Computed values

orthorhombic molybdenum diarsenide in #36 (pressurized to 12 GPa) was studied in DFT (PBEsol), where its mean atomic volume equals 15.6 A^3/atom. Experiment gives MoAs2 (C2) at ambient pressure a volume of 16.77 Å³/atom (diffraction).